DFT (PBEsol) run on LaRhNiP2 (space group I-4m2) finished: lowest q = 0 optical phonon frequency ν_opt (minus sign if imaginary) = 106.6 cm^-1, ab-plane electron-phonon resistivity at 300 K = 91.28 micro-ohm cm, c-axis resistivity due to electron-phonon scattering at 300 K = 29.45 micro-ohm cm, λ = 1.005, electron mean free path at 300 K = 3.710 nm
DFT (PBEsol) run on ordered Na0.5K1.5S (space group P-4m2) finished: Debye temperature from elastic constants = 230.9 K
HSE06 hybrid DFT run on ZnPb2SnTe4 (space group P2/m) finished: E_f = -0.34 eV/atom
rVV10 run on SiS (space group Cmc21) finished: maximum first-shell S–neighbour separation r_max = 2.180 angstrom
DFT (PBEsol) run on MoN2 (space group P-6m2), -1% biaxial strain in the (0001) plane finished: V/N = 9.2 A^3/atom
DFT-LDA run on scheelite-type ZrSiO4 finished: mean clamped-ion dielectric constant = 4.568, orientationally averaged refractive index in the long-wavelength limit = 2.137, linear birefringence (e-ray index minus o-ray index) = -0.013 [expt.: ZrSiO4 (phase not stated): electronic permittivity 3.8 (refractive index squared); ZrSiO4 (zircon, I41/amd): refractive index 1.95 (at 589 nm), size of the birefringence 0.055 (single crystal, visible)]
DFT (PBEsol) run on CaPdP2O6 (space group R3) (remark: doubtful) finished: harmonic mean of the directional hole effective masses = 2.981 m_0
PBEsol+DMFT run on WTiSe3Te (space group P3m1) finished: maximum dynamically screened moment of a d shell in the paramagnetic state = 0.185 Bohr magnetons, highest instantaneous on-site magnetic moment of the d electrons = 1.623 Bohr magnetons, ratio of the quasiparticle effective mass to the band mass = 1.104
WC run on HfTiSnO6 (space group P312) finished: E_f = -2.73 eV/atom
HSE06+D3 run on ZrSe2Cl2 (space group P-1) finished: theoretical smallest valence-to-conduction band gap at the same k-point = 2.260 eV
PET-OMat-S (machine-learned potential) run on Pb2CdSnSe4 (space group R-3m) finished: V/N = 27.8 A^3/atom
SevenNet-0 (machine-learned potential) run on La2Al3Sn (space group Pmm2) finished: E_f = -0.57 eV/atom
DFT (PBEsol) run on YVSe4 (space group I41/a) (remark: doubtful: the cell is unstable against strain in DFT) finished: C11 = 94.71 GPa, C12 = 55.87 GPa, C13 = 50.72 GPa, C33 = 83.49 GPa, C44 = 11.33 GPa
PBEsol+D3(BJ) run on Mg2Hg2S3Te (space group Cmmm) finished: theoretical band-gap energy = 0.00 eV
r2SCAN meta-GGA run on NbCu2 (space group P6/mmm) finished: E_f = -0.02 eV/atom
DFT (PBEsol) run on Cu2InBSe4 (space group I-4) finished: harmonic mean of the directional hole effective masses = 0.188 m_0, shear modulus (VRH average) = 31.51 GPa, E_VRH = 83.32 GPa, C11 = 105.2 GPa, C12 = 61.34 GPa, C13 = 65.25 GPa
r2SCAN meta-GGA run on BaMg6Al2 (space group P4/mmm) (remark: doubtful) finished: mean density of states in a window of roughly ±0.2 eV centred on E_F = 0.430 states/eV per atom
r2SCAN+D3(BJ) run on 3R-WS2 (space group R3m), +4.5% biaxial strain in the (0001) plane finished: theoretical band-gap energy = 0.33 eV [expt.: unstrained WS2 (3R, R3m): optical gap 2.07 eV]
DFT (PBEsol) run on ordered LiGaSe1.5Te0.5 (space group C2) finished: bulk elastic modulus = 36 GPa
GW (G0W0 from HSE06) run on ScPO4 (space group P21/c) finished: theoretical smallest valence-to-conduction band gap at the same k-point = 6.066 eV
TPSS run on ordered Sn0.125Si0.875 (space group P-4m2) finished: V/N = 21.9 A^3/atom
PET-OMat-S (machine-learned potential) run on BaCd2Ge2 (space group Fmmm) finished: V/N = 26.1 A^3/atom [expt.: BaCd2Ge2 (I4/mmm): volume 25.03 Å³/atom (298 K, diffraction)]
PET-OMAD-S (machine-learned potential) run on VCuGa2 (space group P4/mmm) finished: lowest q = 0 optical phonon frequency ν_opt (minus sign if imaginary) = 144.6 cm^-1
DFT (PBEsol) run on NaAlAsH (space group P63mc), at 12 GPa finished: static dielectric constant κ = 9.6